Simulation summary

With DFT (r2SCAN), we obtain for Ga2Ti2O7 [P2_1/c] a shear modulus of 30 GPa and a Young's modulus of 80 GPa.
With hybrid DFT (HSE06), we obtain for Sr3Ga2As4 [C2/c] a theoretical least direct gap of 1.47 eV.
Calculations on NaInS2 [R-3m] with AMSET without the carriers' screening of phonons (r²SCAN's bands fitted to HSE06's, with spin-orbit coupling) yield a share of polar phonons in the pure crystal's scattering of holes at 600 K of 93 %, a ratio of the best axis's peak power factor with holes at 600 K by AMSET to the worst axis's at that doping of 7.6, a peak power factor with holes at 600 K by AMSET along the best axis of 18.0 μW/(cm K²), a conductivity with 10¹⁹ holes per cm³ at 600 K by AMSET of 5 S/cm and a mobility with 10¹⁹ holes per cm³ at 600 K by AMSET of 3 cm²/(V s).
With DFT (r2SCAN), we obtain for Hf2Zr2O [P4/mmm] a net magnetic moment of 0.00 μB per atom.
With strained cells' levels (r²SCAN, without spin-orbit coupling), we obtain for Sb2Te3 [Pnma] (temperature: 600, bands: hse06, carriers: electrons, doping: 19) an electrons' deformation potential of 2.1 eV.
Calculations on Zr3TiO8 [P-43m] with DD-r²SCANH with spin-orbit coupling yield an excess of the least direct gap over the band gap by DD-r2SCANH of 0.00 eV.
With DFT (r2SCAN), we obtain for Mn5Si3-type Zr5Si3 [P6_3/mcm] a product of λ and the phonons' mean square energy of 137 meV² and a logarithmic mean energy of the phonons that couple in r2SCAN, with any correction for spin-orbit coupling of 20.1 meV.
With DFT (r2SCAN), we obtain for the Co7Al3 (101) surface [C2/m] a work function of 4.82 eV.
Calculations on CaCu5-type LaNi5 [P6/mmm] with DFT (r2SCAN) yield a volume of 14.0 Å³ per atom. In the lab, LaNi5 (P6/mmm) shows a volume of 14.42 Å³/atom (diffraction).
Calculations on HfTcB2 [Pnma] with DFT-PBEsol yield a logarithmic mean energy of the phonons that couple of 28.9 meV, a London penetration depth without defects of 96 nm, a coherence length without defects of 508 nm and a product of λ and the phonons' mean square energy of 710 meV².
Calculations on rucklidgeite (PbBi2Te4) with vdW-DF-cx yield a net magnetic moment of 0.00 μB per atom.
Calculations on Mg2Ni2Sn [P4/mbm] with Meep, on r²SCAN yield a contrast of the mask's dense lines of 94.0 % and a mask's difference in best focus between two pitches of 12.1 nm.
Calculations on the LaCuSi (10-13) surface [P6_3/mmc] with DFT (r2SCAN) yield a surface energy of 1.22 J/m².
With Meep, on r²SCAN, we obtain for Mg2PtSi [P63/mmc] a contrast of the mask's dense lines of 94.5 % and a mask's difference in best focus between two pitches of 9.8 nm.
Calculations on Ho2Ni2Al [Immm] with DFT (r2SCAN) yield a formation energy of -0.56 eV per atom.
Calculations on HfGeSe [P4/nmm] with the Boltzmann equation for a metal (on r²SCAN's electron-phonon coupling, with PBEsol's spin-orbit correction) yield a mean free path of electrons at 300 K in r2SCAN, with any correction for spin-orbit coupling of 23.5 nm, a phonon-limited resistivity at 300 K of 26.73 μΩ cm, a resistivity at 300 K of a square wire 8 nm wide in r2SCAN, with any correction for spin-orbit coupling of 83.6 μΩ cm, a Drude lifetime of the electrons at 300 K in r2SCAN, with any correction for spin-orbit coupling of 37.0 fs, a ratio of the highest to the lowest resistivity by direction in r2SCAN, with any correction for spin-orbit coupling of 5.67 and a phonon-limited resistivity at 300 K along the best direction in r2SCAN, with any correction for spin-orbit coupling of 19.39 μΩ cm.
Calculations on Sc3AlO6 [Cmc2_1] with DFT (r2SCAN) yield a lattice thermal conductivity in its best direction at 300 K by the Boltzmann equation in r2SCAN of 5.65 W/(m K).
Calculations on RbGe3As3 [Pnma] with Boltzmann equation in r²SCAN yield a share of the lattice thermal conductivity that is tunnelling between modes at 300 K by the Boltzmann equation in r2SCAN of 4.40 %, a ratio of the lattice thermal conductivity in r2SCAN at 300 K in the best direction to that in the worst of 12.95, a lattice thermal conductivity in r2SCAN at 300 K in the worst direction of 0.35 W/(m K), a mean width of the phonons, as a share of their frequency, in r2SCAN at 300 K of 1.5 % and a mean lattice thermal conductivity at 300 K by the Boltzmann equation in r2SCAN of 1.91 W/(m K).
Calculations on BaZn2O3 [Immm] with DFT (r2SCAN) yield a lattice thermal conductivity along a at 300 K by the Boltzmann equation in r2SCAN of 4.30 W/(m K), a lattice thermal conductivity along b at 300 K by the Boltzmann equation in r2SCAN of 3.98 W/(m K), a lattice thermal conductivity along c at 300 K by the Boltzmann equation in r2SCAN of 3.90 W/(m K), a free path beyond which half of the heat is carried at 300 K by the Boltzmann equation in r2SCAN of 18.7 nm, a mean lattice thermal conductivity with one isotope of each element at 300 K by the Boltzmann equation in r2SCAN of 4.08 W/(m K) and a share of the heat-carrying phonons' scattering that is by four-phonon collisions at 300 K by the Boltzmann equation in r2SCAN of 8.2 %.
Calculations on Hf2ZrN [Cmmm] (treated as non-magnetic) with DFT (r2SCAN) yield a formation energy of -1.04 eV per atom.
With DD-r²SCANH with spin-orbit coupling, we obtain for Ba3Ge2As4 [P2_1/c] an excess of the least direct gap over the band gap by DD-r2SCANH of 0.11 eV.
With r²SCAN+rVV10 with the gap of HSE06, with independent particles, we obtain for MgIn2Te4 [I-4] a highest principal refractive index at 1550 nm of 2.82.
With r²SCAN+rVV10, for the best-conducting or the mean polarisation, we obtain for La4Pt2Bi [I-42d] (remark: above a zero of ε1 at 0.67 eV that is too damped to count) an energy of the lowest plasmon for the best-conducting or the mean polarisation of 11.75 eV.
With r²SCAN+rVV10, we obtain for ZnMnAl4Se8 [P-4] a bulk modulus of 44 GPa.